Simulation summary

[r2SCAN+rVV10] (100) TlSe-type thallium indium sulfide surface in I4/mcm, tetragonal, 11.6 Å thick film: surface energy σ = 0.35 J m-2
[MACE-MPA-0 (machine-learned potential)] TiSiC2 in P63mc: bulk modulus B = 135 GPa
[PBE+D3(BJ)] MoSSe in Cm, monoclinic, two-dimensional (2D) nanosheet, 4 layers thick: energy of cleavage = 0.56 J m-2
[r2SCAN meta-GGA] In2Sc3N5 in Immm, orthorhombic, neutral scandium-on-indium antisite defect, 30-atom supercell, referenced to the pure elements: formation enthalpy = -4.55 eV
[WC] Zn3Hg2S5 in P1, triclinic, neutral hydrogen interstitial, 30-atom supercell, referenced to the pure elements (remark: doubtful: it includes the strain energy of another functional's geometry): formation enthalpy = 2.12 eV
[DFT (PBEsol)] CsSrBr3 in Pnma, (001) surface, 8.1 Å film: surface energy σ = 0.21 J m-2
[r2SCAN meta-GGA] (110) Co3Mn surface in Pmmm, orthorhombic, 6.1 Å thick film (remark: doubtful: it includes the strain energy of another functional's geometry): surface energy σ = 1.91 J m-2
[DFT (PBEsol)] (10-10) BiCu surface in P63/mmc, hexagonal, 7.5 Å thick film: electron work function = 3.93 eV
[HSE06@PBE] (11-20) hexagonal cadmium(II) telluride surface, 11.5 Å thick film: conduction band minimum below the vacuum level = 3.54 eV; vs experiment: CdTe (F-43m): electron affinity = 4.28 eV (p-type)
[PET-OMat-S (machine-learned potential)] vacancy-ordered double perovskite cesium hexachlorotungstate(IV), (110) surface plane, 3.6 Å thick film: surface energy σ = 0.09 J m-2
[r2SCAN meta-GGA] Zn3CdMg2O6 in R3, rhombohedral, neutral vacancy on the zinc sublattice, simulation box of 24 atoms: theoretical largest E_g near the Fermi energy = 1.796 eV, theoretical HOMO-LUMO gap = 0.000 eV
[DFT (PBE)] PbInTe2, (110) thin film, approximately 13 Å thick, {100} in cubic notation, with strontium replacing the outermost lead (remark: doubtful): electronic DOS in a window of about ±0.2 eV centered on the Fermi energy = 0.312 states/eV per atom
[DFT-LDA] ZrSSe in P3m1, trigonal, two-dimensional (2D) nanosheet, 2 layers thick (remark: doubtful): ionisation energy = 6.02 eV
[MACE-MPA-0 (machine-learned potential)] (11-20) Ga2PAs surface in P3m1, trigonal, 7.8 Å thick film: surface energy σ = 0.56 J m-2
[PET-OMat-S (machine-learned potential)] CoIrSi2 in P21, monoclinic: bulk modulus B = 234 GPa
[DFT-LDA] SbVSe4 in P2/m, monoclinic (remark: doubtful: the cell's symmetry or starting geometry may have kept it from a lower structure): electronic DOS in a window of about ±0.2 eV centered on the Fermi energy = 0.521 states/eV per atom, near-E_F spin polarization = 29.91 %, largest atomic spin magnetic moment = 0.312 μB
[PW91] SnGe2SeTe2 in P3m1, Sb substituting for Se, 1 in 4 (remark: doubtful: it includes the strain energy of another functional's geometry): ΔE_sub = 1.16 eV
[HSE06@PBE] (001) diamond cubic elemental silicon surface in Fd-3m, cubic, 4.1 Å film with H-terminated surfaces: ionisation energy = 6.16 eV
[DFT (PBE)] Cd2SeTe in P3m1, trigonal: average volume per atom = 32.9 Å3/atom
[HSE06 hybrid DFT] (11-20) H2Cd2O2BrCl surface in P3m1, trigonal, 5.5 Å thick film: theoretical min. direct gap = 4.197 eV
[HSE06 hybrid DFT] Zn2HgMgS4 in P3m1, trigonal, neutral vacancy on the mercury sublattice, simulation box of 32 atoms (remark: doubtful: the moment doesn't fit the electron count, so bands are partly filled on this k-mesh): theoretical largest E_g near the Fermi energy = 1.836 eV, theoretical HOMO-LUMO gap = 0.000 eV, total spin moment m_s of the cell = 1 μB, largest atomic spin magnetic moment = 0.216 μB
[rev-vdW-DF2] (110) Al2CuIr surface in Cmme, orthorhombic, 4.3 Å thick film: electron work function = 4.92 eV
[DFT (PBEsol)] rutile manganous fluoride, manganese-site iron, substitution level 1/8: lattice constant a = 4.832 Å, c-axis lattice parameter = 3.271 Å, average of the 6 shortest interatomic distances from the doping site = 2.076 Å, per-atom volume change ΔV/V_0 = -1.022 %
[PW91] (11-20) CuCo surface in P-6m2, hexagonal, 8.6 Å thick film: electronic DOS in a window of about ±0.2 eV centered on the Fermi energy = 1.084 states/eV per atom, largest atomic spin magnetic moment = 1.726 μB
[PBE+D3(BJ)] I-AuBr in I41/amd, Cd substituting for Au, 25% Cd: average of the 2 shortest interatomic distances from the doping site = 2.857 Å, per-atom volume change ΔV/V_0 = 1.849 %
[PBE+D3(BJ)] Sn5S3Se7 in Cm, monoclinic, two-dimensional (2D) nanosheet, 2 layers thick (remark: doubtful): ionisation energy = 6.04 eV
[DFT (PBEsol)] Fe2As in P4/nmm (remark: doubtful): lattice constant a = 3.571 Å; vs experiment: a = 3.627, c = 5.973 Å (Cu2Sb type)
[rev-vdW-DF2] WMoTe4 in Pmn21: ΔE_f = -0.09 eV atom⁻¹
[r2SCAN meta-GGA] Al5GaSb6 in Pmm2, orthorhombic: ΔE_f = -0.25 eV atom⁻¹
[DFT (PBE)] (010) Al6As2PSb3 surface in Cm, monoclinic, 12.5 Å thick film: ionisation energy = 4.96 eV
[DFT-LDA] TaVTe4 in P2/m, monoclinic, two-dimensional (2D) nanosheet, 1 ML: magnetic moment = 0.18 μB per atom
[PET-MAD-S 1.6 (machine-learned potential)] NbCoO4 in C2/m, monoclinic: average volume per atom = 11.7 Å3/atom; vs experiment: volume = 11.76 Å³/atom (diffraction)